First-principles data

CdO in F-43m by PBE => volume 17.1 Å³/atom [lab value: CdO (Fm-3m): volume = 12.94 Å³/atom (diffraction)]
ordered Al$_{0.25}$Ga$_{0.75}$P in P-43m, cubic by MACE-MPA-0 (machine-learned potential) => volume 20.9 Å³/atom